DFT results

crystal & symmetry & case & functional & maximum spin magnetic moment on a single atom [Bohr magnetons] & experiment \\
\hline
La$_{3}$FeO$_{6}$ & P3m1 & - & DFT (PBE) & 3.858 & - \\
perovskite KNiF$_{3}$ & - & - & WC & 1.576 & ordered moment = 2.2 μB (cubic, for Ni, 4.2 K) \\
K$_{3}$CuCrO$_{4}$ & Cmcm & - & DFT (r2SCAN) & 3.440 & - \\
CoCl$_{2}$ & - & 2D slab, +1.5% uniaxial strain along the shortest lattice vector & HSE03 & 2.651 & - \\
AgCrS$_{2}$ & R3m & - & LAK & 3.001 & ordered moment = 2.66 μB (for Cr, 1.5 K, neutron powder diffraction) \\
Ca$_{4}$ZrCr$_{3}$O$_{12}$ & Cmmm & - & DFT (r2SCAN) & 2.060 & - \\
Co$_{4}$InGaO$_{7}$ & P6$_{3}$/mmc & - & DFT (r2SCAN) & 2.620 & - \\
stannite CoCu$_2$SiS$_4$ & - & - & hybrid DFT (HSE06) & 2.445 & - \\